Computed values

* tetragonal GaBP2 (P-4m2, no. 115): GGA-PBEsol elastic modulus C33 228.1 GPa, elastic modulus C44 100.8 GPa, νH 0.210, Vickers hardness predicted by an empirical model 12.68 GPa, vL (polycrystal) 7.736 km/s, aggregate shear-wave velocity VS 4.685 km/s
* hexagonal CdTe: r2SCAN+D3(BJ) elastic modulus C33 72.44 GPa, elastic modulus C44 11.20 GPa, νH 0.356, vL (polycrystal) 3.234 km/s, aggregate shear-wave velocity VS 1.531 km/s, θD from the mean sound velocity 157.2 K [observed: CdTe (F-43m): Debye temperature = 160 K (calorimetric, limit T to 0 K); CdTe (zincblende, F-43m): Poisson's ratio = 0.41, longitudinal speed of sound = 3.4 km/s (300 K), transverse speed of sound = 1.7 km/s (300 K)]
* hexagonal VB2 (P6_3/mmc, no. 194): GGA-PBEsol elastic modulus C33 629.9 GPa, elastic modulus C44 254.1 GPa, νH 0.161, vL (polycrystal) 11.07 km/s, aggregate shear-wave velocity VS 7.036 km/s, θD from the mean sound velocity 1143 K [observed: VB2 (P6/mmm): Debye temperature = 693 K (calorimetric, low-temperature heat capacity)]
* wurtzite AlSb (P6_3mc, no. 186): GGA-PBEsol elastic modulus C33 111.2 GPa, elastic modulus C44 22.73 GPa, νH 0.277, Vickers hardness predicted by an empirical model 4.283 GPa, vL (polycrystal) 4.657 km/s, aggregate shear-wave velocity VS 2.585 km/s [observed: AlSb (F-43m): Poisson's ratio = 0.268 (isotropic average of measured elastic constants), Knoop hardness = 4 GPa, longitudinal speed of sound = 4.91 km/s, transverse speed of sound = 2.84 km/s]
* trigonal Ga2InP3 (P3m1, no. 156): GGA-PBEsol elastic modulus C33 158.4 GPa, elastic modulus C44 38.36 GPa, νH 0.261, Vickers hardness predicted by an empirical model 6.583 GPa, vL (polycrystal) 5.532 km/s, aggregate shear-wave velocity VS 3.146 km/s
* 2H-WTe2 (P6_3/mmc, no. 194): LDA elastic modulus C33 74.33 GPa, elastic modulus C44 32.28 GPa, νH 0.185
* hexagonal Zn2CdS3 (P6_3mc, no. 186): r²SCAN elastic modulus C33 137.2 GPa, elastic modulus C44 21.71 GPa
* tetragonal SiO2 (I4_1/amd, no. 141): vdW-DF-C09 elastic modulus C33 338.9 GPa, elastic modulus C44 151.0 GPa
* tetragonal TiHfC2 (P4/mmm, no. 123): GGA-PBE elastic modulus C33 521.8 GPa, elastic modulus C44 175.5 GPa
* tetragonal BiOCl (P4/nmm, no. 129): RPBE+D3 elastic modulus C33 42.46 GPa, elastic modulus C44 17.37 GPa, νH 0.279
* β-CuBr (P63mc): PBE+D3(BJ) elastic modulus C33 79.83 GPa, elastic modulus C44 8.40 GPa, νH 0.408, vL (polycrystal) 3.478 km/s, aggregate shear-wave velocity VS 1.370 km/s, θD from the mean sound velocity 163.9 K [observed: CuBr (F-43m): longitudinal speed of sound = 3.33 km/s (single crystal, low temperature, resonant Brillouin scattering), Debye temperature = 207 K (300 K)]
* 2H-WSe2: rev-vdW-DF2 elastic modulus C33 48.94 GPa, elastic modulus C44 16.62 GPa, νH 0.202 [observed: WSe2 (2H, P63/mmc): C33 = 52.1 GPa (few layers, 300 K, Raman spectroscopy with linear chain analysis), C44 = 18.6 GPa (few layers, 300 K, Raman spectroscopy with linear chain analysis)]
* PbGe5 (I-4m2): LDA elastic modulus C33 101.3 GPa, elastic modulus C44 48.20 GPa, νH 0.233, vL (polycrystal) 4.189 km/s, aggregate shear-wave velocity VS 2.472 km/s, θD from the mean sound velocity 282.0 K
* tetragonal ZnBaAsF (P4/nmm, no. 129): LDA elastic modulus C33 89.20 GPa, elastic modulus C44 40.48 GPa, νH 0.272, vL (polycrystal) 4.358 km/s, aggregate shear-wave velocity VS 2.441 km/s, θD from the mean sound velocity 298.2 K [observed: Debye temperature = 292 K (polycrystal, calorimetric, T^3 term of the low-temperature specific heat)]
* trigonal InBNP (P3m1, no. 156), on the lattice of GaBNP: GGA-PBE elastic modulus C33 590.6 GPa, elastic modulus C44 7.49 GPa, νH 0.406
* tetragonal K2ClBr (P4/mmm, no. 123), on the lattice of Tl2ClBr: GGA-PBE elastic modulus C33 40.36 GPa, elastic modulus C44 1.91 GPa, νH 0.323
* wurtzite GaN: GGA-PBEsol elastic modulus C33 380.3 GPa, elastic modulus C44 91.14 GPa, νH 0.266, Vickers hardness predicted by an empirical model 16.14 GPa, vL (polycrystal) 7.406 km/s, aggregate shear-wave velocity VS 4.182 km/s [observed: C33 = 390 GPa (wurtzite, 298 K), C44 = 105 GPa (wurtzite), Poisson's ratio = 0.255 (isotropic average of measured elastic constants), Knoop hardness = 10.8 GPa (wurtzite, 300 K), longitudinal speed of sound = 8 km/s (wurtzite), transverse speed of sound = 4.44 km/s (from the single-crystal elastic constants)]
* rhombohedral BiKTe2 (R-3m, no. 166), on the lattice of TlBiTe2: GGA-PBE elastic modulus C33 42.34 GPa, elastic modulus C44 21.53 GPa, νH 0.276, vL (polycrystal) 3.019 km/s, aggregate shear-wave velocity VS 1.678 km/s, θD from the mean sound velocity 168.0 K
* delafossite InAgO2 (R-3m, no. 166): optB88-vdW elastic modulus C33 290.6 GPa, elastic modulus C44 2.86 GPa, νH 0.408
* tetragonal ZnHgTe2 (P-4m2, no. 115): PBEsol+U elastic modulus C33 60.79 GPa, elastic modulus C44 25.28 GPa, νH 0.325, vL (polycrystal) 3.170 km/s, aggregate shear-wave velocity VS 1.613 km/s, θD from the mean sound velocity 171.5 K
* h-BN: rev-vdW-DF2 elastic modulus C33 36.21 GPa, elastic modulus C44 3.93 GPa [observed: C33 = 27 GPa (hexagonal layered, inelastic x-ray scattering), C44 = 7.7 GPa (hexagonal layered, inelastic x-ray scattering)]
* rhombohedral GaScN2 (R-3m, no. 166): GGA-PBE elastic modulus C33 425.5 GPa, elastic modulus C44 101.3 GPa
* tetragonal ZrSnBa2O6 (P4/mmm, no. 123): PBE+D3(BJ)-ATM elastic modulus C33 289.3 GPa, elastic modulus C44 87.92 GPa
* WZ InP: PBEsol+D3(BJ) elastic modulus C33 134.3 GPa, elastic modulus C44 25.99 GPa, νH 0.302, Vickers hardness predicted by an empirical model 4.770 GPa, vL (polycrystal) 4.812 km/s, aggregate shear-wave velocity VS 2.562 km/s [observed: InP (F-43m): Poisson's ratio = 0.36, transverse speed of sound = 3.08 km/s; InP (sphalerite, F-43m): Vickers hardness = 4.35 GPa (50 g load); InP (zincblende, F-43m): longitudinal speed of sound = 5.13 km/s (300 K)]
* 2H-AlN: LDA elastic modulus C33 373.3 GPa, elastic modulus C44 114.7 GPa, νH 0.250, Vickers hardness predicted by an empirical model 18.62 GPa, vL (polycrystal) 10.53 km/s, aggregate shear-wave velocity VS 6.082 km/s [observed: C33 = 395 GPa (wurtzite), C44 = 120 GPa (wurtzite, 300 K), Poisson's ratio = 0.25 (ceramic, 298 K), Vickers hardness = 12 GPa (ceramic, hot-pressed), longitudinal speed of sound = 11 km/s, transverse speed of sound = 6.396 km/s (single crystal, average of measured single-crystal elastic constants)]
* PtTe2 (P-3m1): optB88-vdW elastic modulus C33 39.79 GPa, elastic modulus C44 23.43 GPa, νH 0.256, vL (polycrystal) 3.049 km/s, aggregate shear-wave velocity VS 1.746 km/s, θD from the mean sound velocity 192.5 K
* rhombohedral NbTaKNaO6 (R3, no. 146): LDA elastic modulus C33 254.8 GPa, elastic modulus C44 60.06 GPa, νH 0.279, vL (polycrystal) 6.293 km/s, aggregate shear-wave velocity VS 3.483 km/s, θD from the mean sound velocity 503.4 K
* trigonal AlInAs2 (P3m1, no. 156): PBEsol+D3(BJ) elastic modulus C33 135.2 GPa, elastic modulus C44 25.28 GPa, νH 0.299, Vickers hardness predicted by an empirical model 4.740 GPa, vL (polycrystal) 4.764 km/s, aggregate shear-wave velocity VS 2.552 km/s
* 6H-PbI2: r2SCAN+rVV10 elastic modulus C33 19.12 GPa, elastic modulus C44 6.32 GPa, νH 0.292 [observed: PbI2 (CdI2 type, P-3m1): Poisson's ratio = 0.313 (298 K, Hill average of single-crystal elastic constants, Brillouin scattering)]
* hexagonal PtRu5 (P-6m2, no. 187): GGA-PBEsol elastic modulus C33 609.5 GPa, elastic modulus C44 139.8 GPa, νH 0.282, vL (polycrystal) 6.286 km/s, aggregate shear-wave velocity VS 3.464 km/s, θD from the mean sound velocity 481.4 K
* trigonal InCu2AlO4 (P-3m1, no. 164), on the lattice of ScCu2InO4: GGA-PBE elastic modulus C33 293.4 GPa, elastic modulus C44 30.08 GPa, νH 0.335, vL (polycrystal) 5.119 km/s, aggregate shear-wave velocity VS 2.551 km/s, θD from the mean sound velocity 356.9 K
* tetragonal CoMgTe2 (P-4m2, no. 115): revPBE (remark: not the ground state; doubtful) elastic modulus C33 48.31 GPa, elastic modulus C44 16.84 GPa, maximum site-projected spin moment 2.429 μ_B, νH 0.339, vL (polycrystal) 3.546 km/s, aggregate shear-wave velocity VS 1.750 km/s